Calculated properties

PdCuGaO₄ (Imma, No. 74) was studied in PBEsol0, where its calculated largest Eg near the Fermi energy equals 1.452 eV and its calculated electronic gap between occupied and empty levels equals 1.452 eV.
BaAl4SeS6 (P1) (middle pair) was studied in r2SCAN-L, where its calculated largest Eg near the Fermi energy equals 3.275 eV and its calculated electronic gap between occupied and empty levels equals 3.275 eV.
Hf₃Sn₂S₂Se₈ (P3̄m1, No. 164) was studied in CAM-B3LYP, where its calculated largest Eg near the Fermi energy equals 3.292 eV and its calculated electronic gap between occupied and empty levels equals 3.292 eV.
Sn substituting for In in InAl4P5 (I-4m2) (1 in 5) was studied in hybrid DFT (HSE06), where its calculated largest Eg near the Fermi energy equals 2.171 eV and its calculated electronic gap between occupied and empty levels equals 0.000 eV.
CsAgTeS3 (P21/c) was studied in hybrid DFT (HSE06), where its calculated largest Eg near the Fermi energy equals 2.880 eV and its calculated electronic gap between occupied and empty levels equals 2.880 eV. Experiment gives CsAgTeS3 (β-KAgTeS3 type) a band gap of 2.4 eV.
A Fe dopant on a Ga site (Fe_Ga) (site 6 of 7) in Ga₇AlP₂As₆ (R3m, No. 160) (1 in 21) was studied in hybrid DFT (HSE06) (remark: doubtful: the moment doesn't fit the electron count, so bands are partly filled on this k-mesh), where its calculated largest Eg near the Fermi energy equals 0.688 eV, its calculated electronic gap between occupied and empty levels equals 0.000 eV, its total spin magnetic moment of the cell equals 4 Bohr magnetons and its highest spin magnetic moment among all atomic sites equals 3.586 Bohr magnetons.
Within hybrid DFT (HSE06), antiperovskite Sr₃NBi is found to have a calculated largest Eg near the Fermi energy of 0.938 eV and a calculated electronic gap between occupied and empty levels of 0.938 eV. In the lab, it shows a band gap of 0.89 eV (powder, diffuse reflectance).
A neutral S vacancy (site 4 of 4) in BeHg3S4 (Cm) (32-atom cell) was studied in hybrid DFT (HSE06), where its calculated largest Eg near the Fermi energy equals 2.026 eV and its calculated electronic gap between occupied and empty levels equals 2.026 eV.
SrTeO₃ (P2₁/c, No. 14) was studied in DFT (PBEsol), where its calculated largest Eg near the Fermi energy equals 3.657 eV and its calculated electronic gap between occupied and empty levels equals 3.657 eV.
Within revPBE0, C substituting for N (next to 4 Sc and 2 Y) in Y2Sc5AlN8 (C2/m) (1 in 16) is found to have a calculated largest Eg near the Fermi energy of 1.604 eV, a calculated electronic gap between occupied and empty levels of 1.604 eV, a total spin magnetic moment of the cell of 1 Bohr magnetons and a highest spin magnetic moment among all atomic sites of 0.590 Bohr magnetons.
Within GW (G0W0@r2SCAN), a Cl dopant on a S site (Cl_S) (next to 3 Cu and 1 Si) in Cu₂SiS₃ (Cm, No. 8) (1 in 18) is found to have a calculated largest Eg near the Fermi energy of 0.826 eV and a calculated electronic gap between occupied and empty levels of 0.826 eV. In the lab, undoped Cu2SiS3 (Cc) shows a band gap of 2.56 eV (powder).
Lu substituting for Yb in YbBr2 (Pbcn) (1 in 8) was studied in hybrid DFT (HSE06) (remark: doubtful: a missing or small moment may come from starting with too little spin, or none; 4f levels left out), where its calculated largest Eg near the Fermi energy equals 5.556 eV and its calculated electronic gap between occupied and empty levels equals 0.000 eV.
Within mBJ, SnTiO₃ (Pm, No. 6) is found to have a calculated largest Eg near the Fermi energy of 1.436 eV and a calculated electronic gap between occupied and empty levels of 1.436 eV. Measurements on SnTiO3 (R-3) find a band gap of 1.82 eV (powder, diffuse reflectance).
A Se dopant on a S site (Se_S) (next to 1 Ag, 1 Ga and 2 Zn) in AgZnGaS₃ (Cm, No. 8) (1 in 18) was studied in PBE0, where its calculated largest Eg near the Fermi energy equals 2.542 eV and its calculated electronic gap between occupied and empty levels equals 2.542 eV.
Sr substituting for Ca in BaCaZnP2 (Cmc21) (1 in 12) was studied in B3PW91, where its calculated largest Eg near the Fermi energy equals 1.718 eV and its calculated electronic gap between occupied and empty levels equals 1.718 eV.
An Ir dopant on a Ge site (Ir_Ge) in Ge₂N₂O (Cm, No. 8) (1 in 12) was studied in hybrid DFT (HSE06), where its calculated largest Eg near the Fermi energy equals 2.018 eV, its calculated electronic gap between occupied and empty levels equals 2.018 eV, its total spin magnetic moment of the cell equals 1 Bohr magnetons and its highest spin magnetic moment among all atomic sites equals 0.440 Bohr magnetons.
Within HSEsol, CsB3H8 (Cmcm) is found to have a calculated largest Eg near the Fermi energy of 7.020 eV and a calculated electronic gap between occupied and empty levels of 7.020 eV.
Within DFT (PBEsol), a neutral Ba-on-Sr antisite defect (Ba_Sr) (site 2 of 2) in ordered Ba₀.₂₅Sr₀.₇₅S (Cmmm, No. 65) (48-atom cell) is found to have a calculated largest Eg near the Fermi energy of 2.143 eV and a calculated electronic gap between occupied and empty levels of 2.143 eV.
Within EV93, CuHg₂AlTe₄ (Pmn2₁, No. 31) is found to have a calculated largest Eg near the Fermi energy of 0.488 eV and a calculated electronic gap between occupied and empty levels of 0.488 eV.
Rb substituting for Cs in Cs2HfBrI5 (I4mm) (1 in 8) was studied in DSH, where its calculated largest Eg near the Fermi energy equals 4.210 eV and its calculated electronic gap between occupied and empty levels equals 4.210 eV.
A neutral Se vacancy (site 3 of 3) in Na2Nb2Se3S (P3m1) (32-atom cell) was studied in HSE12, where its calculated largest Eg near the Fermi energy equals 0.982 eV and its calculated electronic gap between occupied and empty levels equals 0.982 eV.
Within hybrid DFT (HSE06), a neutral In-on-Na antisite (site 3 of 3) in Na3InCl6 (R3) (30-atom cell) is found to have a calculated largest Eg near the Fermi energy of 3.309 eV and a calculated electronic gap between occupied and empty levels of 3.309 eV.
InAlPAs (I212121) was studied in WC, where its calculated largest Eg near the Fermi energy equals 1.310 eV and its calculated electronic gap between occupied and empty levels equals 1.310 eV.
A P dopant on a N site (P_N) in Li₈N₂Te (I4₁md, No. 109) (1 in 8) was studied in DFT (r2SCAN), where its calculated largest Eg near the Fermi energy equals 2.585 eV and its calculated electronic gap between occupied and empty levels equals 2.585 eV.
Within DD-PBE0, RbKAlF₅ (Pmmm, No. 47) is found to have a calculated largest Eg near the Fermi energy of 12.68 eV and a calculated electronic gap between occupied and empty levels of 12.68 eV.
Within hybrid DFT (HSE06), ScZnGaO₄ (R3m, No. 160) is found to have a calculated largest Eg near the Fermi energy of 4.167 eV and a calculated electronic gap between occupied and empty levels of 4.167 eV.
Within DFT (PBEsol), a Zn dopant on a Cd site (Zn_Cd) in NiCdF₆ (R3̄, No. 148) (1 in 4) is found to have a calculated largest Eg near the Fermi energy of 0.945 eV and a calculated electronic gap between occupied and empty levels of 0.945 eV.
A 2D sheet of CuGeO₃ was studied in N12-SX, where its calculated largest Eg near the Fermi energy equals 3.598 eV, its calculated electronic gap between occupied and empty levels equals 3.598 eV and its highest spin magnetic moment among all atomic sites equals 0.736 Bohr magnetons.
Within HSE06+D3(BJ), Sn4PtS8Se2 (Cm) is found to have a calculated largest Eg near the Fermi energy of 1.929 eV and a calculated electronic gap between occupied and empty levels of 1.929 eV.
Within DFT (LDA), Rh substituting for Se (site 1 of 2) in epsilon-InSe (P-6m2) (1 in 16) is found to have a calculated largest Eg near the Fermi energy of 0.515 eV and a calculated electronic gap between occupied and empty levels of 0.000 eV. As measured, undoped InSe (P-6m2) has a band gap of 1.31 eV (4 K, near-band-edge photoluminescence peak).
Within hybrid DFT (HSE06), an I dopant on a Te site (I_Te) in Pb₄S₂SeTe (Pmm2, No. 25) (1 in 4) is found to have a calculated largest Eg near the Fermi energy of 0.703 eV and a calculated electronic gap between occupied and empty levels of 0.000 eV.
A neutral Se vacancy defect (v_Se) (site 1 of 3) in BaAg₂GeSSe₃ (P1, No. 1) (32-atom cell) was studied in hybrid DFT (HSE06), where its calculated largest Eg near the Fermi energy equals 1.531 eV and its calculated electronic gap between occupied and empty levels equals 1.531 eV.